Simulation summary

## W-Ru-Co compound WRuCo<sub>2</sub> [#123]
HSE12s results
cell volume per atom: 12.0 Å^3/atom

## calcium magnesium nitride Ca<sub>3</sub>Mg<sub>3</sub>N<sub>4</sub> [#5]
r²SCAN results
enthalpy of formation: -0.82 eV per atom

## ordered AlAs<sub>0.8</sub>Sb<sub>0.2</sub> [#160], constrained to the Ga<sub>5</sub>As<sub>4</sub>Sb lattice
HISS+SOC results
theoretical E<sub>g</sub> (direct): 1.845 eV

## B20 rhenium monosilicide
HSE12s results
cell volume per atom: 13.3 Å^3/atom
measured: volume = 13.61 Å³/atom (diffraction)

## cadmium mercury zinc sulfide Cd<sub>3</sub>HgZn<sub>3</sub>S<sub>7</sub> [#160]
PET-MAD-S 1.6 (machine-learned potential) results
elastic tensor component C<sub>44</sub>: 17.28 GPa
ν (Hill average): 0.355
longitudinal sound speed in the polycrystalline material: 4.266 km s⁻¹
S-wave velocity of the polycrystalline material: 2.023 km s⁻¹
Debye temperature (elastic): 238.7 K

## CdLi<sub>2</sub>Se<sub>3</sub>SiTe [#8]
SevenNet-l3i5 (machine-learned potential) results
bulk modulus K: 30 GPa

## SrMgZnAl [F-43m], at 1.5 GPa
MACE-MPA-0 (machine-learned potential) results
remark: without LO-TO splitting
highest phonon wavenumber at q = 0 (without LO–TO splitting): 221 1/cm

## Ba2ZnCuAl6 [R-3m]
r²SCAN results
cell volume per atom: 23.2 Å^3/atom